Simulation summary

According to r2SCAN, ordered TiGe₀.₅Si₀.₅ [P2₁/m] has a volume per atom of 15.3 A^3/atom.
At the r2SCAN level, PrAsO₃ [P2₁/m] shows a shear modulus G of 49 GPa and a modulus of elasticity in tension of 129 GPa.
At the r2SCAN level, the (10-10) surface of LaSiO3F [P-62c] shows an E_vac − E_VBM of 6.21 eV.
At the r2SCAN, against HSE06's band edges level, a magnesium dopant on a scandium site in scandium oxide Sc₂O₃ [R3̄c] shows a depth of the defect's deepest level from the nearer band edge of 1.05 eV, an acceptor charge transition level referenced to the VBM of 1.05 eV, a classical barrier for nonradiative carrier capture of 3.30 eV and an acceptor PL peak energy of 3.86 eV.
At the r2SCAN+rVV10 level, the scandium vanadium silicide ScVSi [Pmmn] shows a bulk modulus of 118 GPa.
According to r2SCAN, the (0001) surface of intermetallic Li₂Sr₂Zn₁₅ [R3̄m] (remark: on the SrZn3 side of (0001), next to Li, Sr and Zn) has a kinetic barrier to dissociation of surface-bound N₂ with the r2SCAN meta-GGA of 1.82 eV, a r2SCAN activation energy for N₂ dissociation from the gas phase of 1.64 eV, a dissociative chemisorption energy of N₂ with fragments on neighbouring sites at the r²SCAN level of -0.13 eV and a DFT-r2SCAN transition-state energy for bond cleavage in N₂ of 1.644 eV.
At the r2SCAN+rVV10 level, ordered Hf₀.₅Zr₁.₅Si [Fmm2] shows a calculated bandgap of 0.00 eV.
At the r2SCAN level, the (001) surface of Ta2Cu [I4/mcm] shows a γ_surf of 2.73 J m-2.
At the r2SCAN level, Nb2Mn3Al [P63/mmc] shows a magnetic moment of 0.00 Bohr magnetons per atom.
According to r2SCAN+rVV10, the magnesium vanadium oxide MgV₂O₅ [Cmcm] has a volume per atom of 12.5 A^3/atom.
At the HSE06 level, ferroelectric Nb₂Bi₂SrO₉ shows a calculated minimum direct band gap of 3.64 eV. Measurements on Nb2Bi2SrO9 (Cmc21) find a band gap of 3.43 eV (powder, UV-visible absorption edge).
According to r2SCAN, the (001) surface of barium palladium oxide Ba₂PdO₄ [I4/mmm] has a γ_surf of 0.45 J m-2.
According to r2SCAN, intermetallic NdRhZn [Pnma] has a formation enthalpy of -0.69 eV/atom.
At the r2SCAN level, the (303̄1) surface of cerium rhodium boride CeRh₃B₂ [P6/mmm] shows a γ_surf of 1.92 J m-2.
At the an optimally tuned hybrid with spin-orbit coupling level, Cu2BeSnS4 [I-4] shows a calculated bandgap of 1.84 eV.
At the r2SCAN+rVV10 level, NdH₂Br [R3̄m] (remark: 4f moments left out) shows a magnetic moment of 0.00 Bohr magnetons per atom.
At the derived from r2SCAN, and from the RPA on the lowest face (on RPBE's orbitals, with r2SCAN's relaxation) level, zinc-blende ZnSe [F-43m] shows a RPA-based ideal brittle fracture toughness K_G of 0.28 MPa √m.
At the r2SCAN level, intermetallic NpPd₈ [I4/mmm] shows a volume per atom of 16.0 A^3/atom.
According to r2SCAN, the potassium cadmium oxide K₂Cd₂O₃ [P2₁/c] has a ρ_calc of 4.58 g/cc, an energy above the lowest-energy combination of other phases of -1 meV atom⁻¹ and a cohesion energy of 3.04 eV/atom.
According to r2SCAN+rVV10, the (001) surface of MgPSe₂S [C2/m] has an E_vac − E_VBM of 6.38 eV.
According to a search for surface states (r2SCAN), orthorhombic BeSiN2 [Pna21] (face: (1 0 0)) has a calculated total extent of surface states into the band gap of 2.95 eV, a calculated energy by which filled surface states extend into the bandgap of 0.92 eV and a calculated energy depth to which empty surface states extend into the bandgap of 2.03 eV.
At the r2SCAN+rVV10 level, DyAsTe [Pnma] (remark: 4f moments left out) shows a magnetic moment of 0.00 Bohr magnetons per atom.
According to r2SCANh, the indium aluminum bismuth phosphide In₁₇Al₁₈BiP₃₆ [Pm] has a formation enthalpy of -0.54 eV/atom.
At the TASK level, ordered inverse spinel TiZn₂O₄ shows a calculated difference between the minimum direct gap and the fundamental gap with the TASK functional of 0.00 eV.
According to r2SCAN+rVV10, KBa2As5 [Cmc21] has a formation enthalpy of -0.91 eV/atom.
According to the study of a defect (r2SCAN, against HSE06's band edges), a magnesium interstitial in lanthanum bismuth oxide La₄Bi₂O₉ [P1] has an E_form (mid-gap Fermi level, growth conditions favoring the defect) of 1.37 eV and a ΔE_f of the interstitial (E_F at mid-gap, μ of the pure element) of -2.26 eV.
According to r2SCAN+rVV10, the (001) surface of scandium boride ScB₄ [P4/mbm] has a WF of 3.88 eV.
According to HSE06, Na2Cr2O7 [P-1] has a calculated bandgap of 4.02 eV.
According to revTPSS, B2 ZnAg has a ρ_calc of 9.54 g/cc and a density of states at the Fermi level of 0.24 per eV per atom.
At the r2SCANh level, scheelite-type YVO4 [I41/a] shows a calculated bandgap of 4.15 eV. Experimentally, YVO4 (I41/amd) has a band gap of 3.7 eV (phosphor host, Eu activated).
At the r2SCAN level, intermetallic MnNi₃Ga [C2/c] shows a magnetic moment of 0.00 Bohr magnetons per atom.
According to r2SCAN, the manganese scandium oxide MnSc₃O₆ [R3̄] has a volume per atom of 11.5 A^3/atom.